compound  symmetry  system  functional  remark  result  experiment
Pb<sub>5</sub>SSe<sub>2</sub>Te<sub>2</sub>  Fmm2  antimony incorporated on the tellurium sublattice (site 1 of 2), 1 out of 6  HSE06  -  ΔE<sub>sub</sub> 1.3 eV  -
Ba2Bi2Se5  P-3m1  neutral Bi-on-Se antisite (next to 6 Ba), 36-atom cell  r²SCAN+D3(BJ)  doubtful: differences from other cells or methods may come from unequal k-meshes, smearings or other settings  highest spin magnetic moment among all atomic sites 0.481 μB  -
InB<sub>2</sub>As<sub>3</sub>  Imm2  -  PBEsol  doubtful: it relaxed to a cell whose proportions differ from the given one's by over 8%  B<sub>0</sub> 99 GPa  -
GaS  Pnnm  (001) surface, 10.9 Å film  PBEsol  -  E<sub>vac</sub> − E<sub>VBM</sub> 5.5 eV  GaS (P63/mmc): ionisation energy 6.5 eV (ultraviolet photoemission in ultrahigh vacuum)
Co<sub>5</sub>Pd(110) slab  P4/mmm  film 3.6 angstroms in thickness  r²SCAN+SOC  -  computed energy gap 0.0 eV  -
FeCo<sub>14</sub>Ge  P4/mmm  neutral germanium antisite on the cobalt site (site 3 of 5), cell size N<sub>atoms</sub> = 32  r²SCAN  -  average nearest-neighbor outward relaxation at the defect site 0.037 angstrom; maximum change in position of a host atom 0.042 angstrom  -
LaPt<sub>2</sub>AlSi  P4/nmm  neutral aluminum antisite on the platinum site (5-fold site), 40-atom cell, μ<sub>i</sub> = μ<sub>i</sub>(pure element)  r²SCAN+SOC  -  E<sub>form</sub> 1.9 eV  -
In<sub>2</sub>GaP<sub>3</sub>  Cm  silicon incorporated on the phosphorus sublattice (site 1 of 6), x_Si = 5.56%  HSE06  -  computed max. energy gap near E<sub>F</sub> 1.512 eV; computed ε(lowest unoccupied) − ε(highest occupied) 0.000 eV  -